First-principles data

As1 K1 Se2 [Cc, no. 9], on the r2SCAN+rVV10 structure by LC-ωPBE → calculated band gap 6.85 eV
CeSn3 [Pm-3m] by revPBE+D3 → spin moment per Ce atom 0.55 μB
Cr2O3 [R-3c] by r²SCAN+U, at 300 K with vibrations → cell volume per atom 9.8 Å^3/atom [observed: volume 9.64 Å³/atom (diffraction)]
Sr2(VO)3(SeO3)5 [Pnma] by r2SCAN meta-GGA → cell length a 16.821 angstrom, unit cell dimension b 10.674 angstrom, cell parameter along the c axis 9.070 angstrom [observed: a = 16.921, b = 10.644, c = 9.059 Å (293 K, diffraction, on the paper's own axes)]
grossular garnet Ca3Al2Si3O12 by r²SCAN+D4 → cell volume per atom 10.3 Å^3/atom [observed: volume 10.38 Å³/atom (205 K, diffraction)]
olivine-type LiNiPO4 by PBE0 → cell volume per atom 9.8 Å^3/atom [observed: volume 9.81 Å³/atom (diffraction)]
orthorhombic Ta3N5 by r²SCAN+rVV10 (remark: the highest polar mode's) → zone-center TO phonon frequency 860 cm⁻¹
Mn3Si [Fm-3m] by revTPSS → magnetization M 0.25 μB per atom
dimorphite (As4S3) [Pnma, no. 62] by OFR2, Reuss's bound, as under hydrostatic pressure → bulk elastic modulus 10 GPa [observed: bulk modulus 17 GPa (β, 298 K, isothermal)]
half-Heusler ErPdBi by r2SCAN meta-GGA → bulk elastic modulus 90 GPa
L21 Ni2TaAl by GGA-PBE → cell length a 5.987 angstrom [observed: a = 5.96 Å]
wolframite-type MgWO4 [P2/c, no. 13] by RPBE, under hydrostatic pressure → bulk elastic modulus 116 GPa [observed: bulk modulus 160 GPa (wolframite, powder, high-pressure x-ray diffraction)]
CsCuS6 [P-1] by rVV10 → enthalpy of formation -0.38 eV/atom
tetragonal TiBe12 by RPBE → magnetization M 0.00 μB per atom
Au1 Se1 [C2/m, no. 12] by revPBE (remark: it relaxed far from the starting structure) → cell length a 15.246 angstrom, unit cell dimension b 3.764 angstrom, cell parameter along the c axis 6.495 angstrom, β angle 94.25 deg [observed: a = 8.363 Å (powder X-ray diffraction, on the paper's own axes)]
baghdadite (Ca3ZrSi2O9) by B3LYP → static k value 11.7 [observed: static permittivity 10.6 (cuspidine, ceramic, microwave frequency)]
cubic FeS2 by optB88-vdW → bulk elastic modulus 153 GPa [observed: bulk modulus 147.4 GPa (pyrite)]
C14 ScOs2 by revPBE+D3 → cell volume per atom 16.2 Å^3/atom
orthorhombic perovskite SmScO3 by BEEF-vdW → C33 271 GPa, C44 81.8 GPa, C66 98.9 GPa
pyrochlore Y2Ti2O7 [Fd-3m] by LAK → calculated band gap 3.37 eV
Co2 O5 Sr2 [Ima2, no. 46] by r²SCAN+D3 → spin moment per Co atom 2.70 μB, spin moment per O atom 0.30 μB [observed: ordered moment 3.12 μB (for Co, give or take 0.13, the larger of two, on the octahedral site, at 10 K, by neutron diffraction, on a powder)]
CuCrO2 [R-3m] by HSEsol → cell length a 2.945 angstrom, cell parameter along the c axis 16.924 angstrom [observed: a = 2.973, c = 17.1 Å (diffraction)]
C1 Cu1 N1 S1 [Pbca, no. 61], on the r2SCAN structure by DD-RSH-CAM with spin-orbit coupling → calculated direct gap Eg^dir 4.90 eV [observed: C1 Cu1 N1 S1 (rhombohedral beta-C1 Cu1 N1 S1, R3m): smallest direct gap 3.84 eV (film, UV-vis absorption)]
alpha-AlH3 by GGA-PBEsol → enthalpy of formation -0.03 eV/atom [observed: formation enthalpy -11.4 kJ/mol (hexagonal, 298 K)]